Simulation summary

Compound, Space group, Case, Functional, Result, experiment
C3Ge2Zr, Imm2, on the lattice of ZrSi2C3, B3LYP, calculated smallest direct gap 1.896 eV, -
wurtzite InAs, P63mc, -, LAK, calculated band gap 0.3 eV, "InAs (wurtzite, P63mc): band gap = 0.48 eV (nanostructure, 10 K, polarized photocurrent spectroscopy)"
Mg2HgN2, C2/m, -, DFT-PBEsol, formation energy -0.3 eV per atom, -
O3PSc, R3m, -, r2SCAN+D3(BJ)-ATM, volume 14 Å³ per atom, -